First-principles data

Formula & Symmetry & Theory & Remark & Magnetization M [μB per atom] & experimental value \\
\hline
MnSO$_{4}$ & Cmcm, No. 63 & rev-vdW-DF2 & in its own antiferromagnetic order & 0.00 & - \\
hexagonal CrH & P63/mmc & r²SCAN & in its own antiferromagnetic order & 0.00 & - \\
Ni3P & I-4 & rev-vdW-DF2 & - & 0.00 & - \\
Fe$_{2}$MnGa & Fm-3m, No. 225 & MS2 & - & 0.51 & - \\
kagome-staircase Ni$_{3}$V$_{2}$O$_{8}$ & - & AM05 & - & 0.15 & - \\
alabandite (MnS) & - & BLYP & in its own antiferromagnetic order & 0.00 & - \\
D019 Sc$_{3}$In & - & r2SCAN+rVV10 & - & 0.47 & saturation moment per atom = 0.03 μB \\
Mn2SiO4 & Pnma & optB86b-vdW & in its own antiferromagnetic order & 0.00 & - \\
MnNi & P4/mmm & BEEF-vdW & in its own antiferromagnetic order & 0.00 & - \\
Ba2Cu3O4Cl2 & I4/mmm & PBEsol & - & 0.06 & - \\
GaMo4S8 & F-43m & vdW-DF2 & - & 0.08 & - \\
orthorhombic CuGeO$_{3}$ & Pmma, No. 51 & r2SCAN+D4 & in its own antiferromagnetic order & 0.00 & - \\
TaMn$_{2}$ & P6$_{3}$/mmc, No. 194 & AM05 & - & 0.00 & - \\
brown phase BaNd$_{2}$CuO$_{5}$ & - & revPBE & in its own antiferromagnetic order; 4f moments left out & 0.00 & - \\
gadolinium iron oxide (GdFeO₃) & #62 & r2SCAN+D3 & in its own antiferromagnetic order & 0.00 & saturation moment per atom = 0.0098 μB (orthoferrite, in a saturating field, weak ferromagnetic moment of canted antiferromagnet) \\
pseudo-hollandite TlCr$_{5}$Se$_{8}$ & - & B3LYP & - & 1.07 & - \\
Mn$_{3}$Si & Fm-3m, No. 225 & HSE06+D3 & - & 0.87 & - \\
Ni2MnGa & Fm-3m & vdW-DF3-opt2 & - & 1.01 & saturation moment per atom = 1.04 μB \\
hexagonal MnPtGa & - & vdW-DF3-opt2 & in its own antiferromagnetic order & 0.00 & net moment = 1.1 μB/atom (saturated by a field of about 0.5 T along c, from 2 to 50 K, by magnetometry, on a single crystal) \\
Co2VGa & Fm-3m & r2SCANh & - & 0.50 & saturation moment per atom = 0.48 μB \\
Na$_{2}$Ti$_{2}$Sb$_{2}$O & I4/mmm, No. 139 & r2SCANh & in its own antiferromagnetic order & 0.00 & - \\
Eu2ZnGe2OS6 & P-421m & optB88-vdW & in its own antiferromagnetic order & 0.00 & - \\
spinel ZnCr2S4 & Fd-3m & HSE06 & - & 0.86 & saturation moment per atom = 0.8571 μB (single crystal, in a saturating field, 1.5 K, pulsed-field magnetisation) \\
schreibersite (Fe$_{3}$P) & - & vdW-DF2 & - & 1.49 & saturation moment per atom = 1.35 μB \\